| compound | space group | case | functional | remark | result | lab value |
|---|---|---|---|---|---|---|
| Y2Mn2Ga2B | C2/m | biaxial ε_∥ = +1%, (100) plane | DFT-r2SCAN | - | volume per atom 17 Å3/atom | - |
| trizinc diantimonide (Zn3Sb2) | P-3m1 | - | OFR2 | - | electronic DOS in a window of about ±0.2 eV centered on the Fermi energy 0.307 states/eV per atom | - |
| Ga4AlN2As3 | R3m | under uniaxial strain of +2% in the [1-100] direction | DFT-r2SCAN | - | a-axis length 3.718 Å; unit cell dimension c 45.43 Å; theoretical density 5.197 g/cc; mean distance to the closest neighbouring atom 2.166 Å; shortest As nearest-neighbour distance 2.344 Å; distance from As to its farthest first-shell neighbor 2.442 Å | - |
| Al4CN2O | I-42m | - | PBEsol+D3(BJ) | - | E_form -1.4 eV per atom | - |
| IrRh7 | Fm-3m | - | DFT-r2SCAN | - | electronic DOS in a window of about ±0.2 eV centered on the Fermi energy 1.258 states/eV per atom; Hill-averaged shear modulus G_H 175.2 GPa; aggregate Young's modulus Y (VRH) 438.8 GPa; C11 472.4 GPa; C12 206.3 GPa; C44 210.7 GPa | - |
| BeHg3S4 | R3m | - | DFT-PBEsol | - | E_form -0.3 eV per atom | - |
| SrWF6 | Fm-3m | - | WC | - | electronic DOS in a window of about ±0.2 eV centered on the Fermi energy 1.952 states/eV per atom; Hill-averaged shear modulus G_H 17.97 GPa; aggregate Young's modulus Y (VRH) 48.71 GPa; C11 149.7 GPa; C12 9.28 GPa; C44 3.56 GPa | - |
| platinum pernitride (PtN2) | Pa-3 | - | DFT-HSE06 | - | a-axis length 4.783 Å; theoretical density 13.54 g/cc; mean distance to the closest neighbouring atom 1.632 Å; shortest N nearest-neighbour distance 1.414 Å; distance from N to its farthest first-shell neighbor 1.414 Å | a = 4.804 Å (synchrotron X-ray diffraction) |
| Pt8Ni | I4/mmm | - | DFT-PBEsol | - | electronic DOS in a window of about ±0.2 eV centered on the Fermi energy 1.599 states/eV per atom; spin polarization around the Fermi energy -27.89 %; Hill-averaged shear modulus G_H 83.03 GPa; aggregate Young's modulus Y (VRH) 226.7 GPa; C11 401.0 GPa; C12 198.6 GPa | - |
| C12H10N2Te2 | P1 | 4.5 GPa | rVV10 | doubtful: the cell isn't fully relaxed | volume per atom 10 Å3/atom | - |
| RbAlP | C2/m | - | DFT-HSE06 | - | theoretical smallest direct gap 1.668 eV; m_h* (harmonic average over directions) 0.475 m_0 | - |
| C16H4Br4N4 | P-1 | biaxial ε_∥ = +2.4%, (100) plane | r2SCAN+D4 | doubtful | average electron effective mass 2.67 m_0 | - |
| TiCo8 | I4/mmm | - | DFT-PBEsol | - | a-axis length 7.436 Å; unit cell dimension c 3.496 Å; theoretical density 8.923 g/cc; mean distance to the closest neighbouring atom 2.397 Å; shortest Ti nearest-neighbour distance 2.525 Å; distance from Ti to its farthest first-shell neighbor 2.526 Å | - |
| C14H12O8S4 | P-1 | at 1.5 GPa | HSE06+D3(BJ) | - | theoretical energy gap 1.4 eV | - |
| β-indium monoselenide | - | biaxial ε_∥ = +1%, (0001) plane | rev-vdW-DF2 | - | volume per atom 30 Å3/atom | - |
| Al3GaBP5 | Cm | under uniaxial strain of -1% in the [001] direction | GFN1-xTB (tight binding) | - | energy relative to the unstrained structure 0.484 meV/atom; σ (uniaxial, tension positive) -0.799 GPa | - |
| Li10SiP2Se12 | P42mc | - | DFT-PBEsol | - | m_h* (harmonic average over directions) 1.747 m_0 | - |
| MgCu2WN4 | I-42m | - | PET-MAD-S 1.6 (machine-learned potential) | - | volume per atom 12 Å3/atom | - |
| RuBi4Br2 | I4/m | biaxial ε_∥ = +2%, (110) plane | rev-vdW-DF2 | doubtful: the cells may differ in a second way, such as a distortion that only some of them made, so their differences needn't come from the stated change | volume per atom 32 Å3/atom | - |
| SnPbGe2 | Cm | - | SevenNet-0 (machine-learned potential) | - | energy relative to the Pmc21 ordering 10.19 meV/atom | - |
| ScAuIn5 | P4/mmm | -2% uniaxial strain along [001] | DFT-r2SCAN | - | theoretical energy gap 0.0 eV | - |
| NbMo6Cr | Cmmm | - | DFT-PBEsol | - | lowest q = 0 optical phonon frequency ν_opt (minus sign if imaginary) 156.1 cm^-1 | - |
| Bi2Y2Te3S3 | Pm | - | r2SCAN+rVV10 | - | E_form -1.2 eV per atom | - |
| NaInSe2 | I-42d | - | DFT-r2SCAN | - | theoretical energy gap 2.0 eV | - |
| GaB2Sb3 | Imm2 | - | PBEsol+D3(BJ) | doubtful: it includes the strain energy of another functional's geometry | E_form 0.3 eV per atom | - |
| calcium nickel nitride (CaNiN) | P4/mmm | - | MACE-MPA-0 (machine-learned potential) | - | Hill-averaged shear modulus G_H 47.84 GPa; aggregate Young's modulus Y (VRH) 122.6 GPa; C11 126.1 GPa; C12 61.08 GPa; C13 19.62 GPa; C33 480.9 GPa | - |
| W2CoPt | Pmmm | at the lattice parameters of W2IrPt | WC | - | electronic DOS in a window of about ±0.2 eV centered on the Fermi energy 0.784 states/eV per atom; mean Fermi velocity ⟨v_F⟩ 3.208 10⁵ m/s; spin polarization around the Fermi energy 23.15 %; maximum site-projected spin moment 0.374 μB | - |
| RbCuCrTe2 | I-4m2 | - | MACE-MPA-0 (machine-learned potential) | - | E_form -0.4 eV per atom | - |
| SnGe2SeTe2 | I4/mmm | - | DFT-r2SCAN | - | volume per atom 27 Å3/atom | - |
| Pb4H6Cl10Si4 | P-1 | - | PET-OMat-S+D3(BJ) (machine-learned potential) | - | E_form -0.5 eV per atom | - |
| ScPt6Ag | P4/mmm | +1.6% biaxial strain in the (001) plane | DFT-r2SCAN | - | out-of-plane strain normal to (001) -1.870 % | - |
| BaPdMnGa | R3m | - | TPSS | - | magnetic moment per atom 0.9 μB/atom | - |